Calculated properties

Q: What does hybrid DFT (HSE06) give for HfSiGe2O8 (Pmmm)?
A: The calculated band gap is 3.38 eV.

Task: estimate the WC result for 4H-zinc sulfide (+1.6% [0001] uniaxial strain).
Answer: mean atomic volume 19.2 Å³/atom
When unstrained ZnS (4-layer polytype, P63mc) is measured, the volume is 19.81 Å³/atom (diffraction).

Q: What does DFT-PBEsol give for SrPt2Zn3 (P6/mmm)?
A: The min. optical phonon freq. at Γ (imag. as negative) is 86.29 cm^-1.

Q: What does DFT (r2SCAN) give for CaMgZnAl (F-43m)?
A: The min. optical phonon freq. at Γ (imag. as negative) is 113.8 cm^-1.

Q: What does DFT (r2SCAN) give for HfTaNbRu3 (P4mm)?
A: The formation energy from the elements is -0.47 eV atom⁻¹.

Task: estimate the hybrid DFT (HSE06) result for ordered K0.5Rb1.5Sr2BiAs (Imm2).
Answer: calculated band gap 1.23 eV

Q: What does PET-OMat-S (machine-learned potential) give for BaSrAlTaO6 (F-43m) (remark: doubtful: the cell and its end members may not have kept one structure)?
A: The Sr2AlTaO6–Ba2AlTaO6 mixing energy (Fm-3m endmembers as reference) is 8.011 meV per atom.

Task: estimate the LDA (VWN) result for Ca2RuPtO6 (C2/m).
Answer: magnetic moment per atom 0.14 μB per atom

Task: estimate the DFT-PBEsol result for Pb2SnCdSe4 (Pm).
Answer: electron effective mass m* 0.41 m0

Task: estimate the AM05 result for LaPtGe3 (I4mm).
Answer: mean atomic volume 19.8 Å³/atom

Q: What does DFT-PBEsol give for Sr2CaF6 (Immm)?
A: The mean atomic volume is 15.0 Å³/atom.

Task: estimate the HSE06+D3 result for CaMgVI6 (P312) (+1% biaxial strain in the (0001) plane).
Answer: magnetic moment per atom 0.33 μB per atom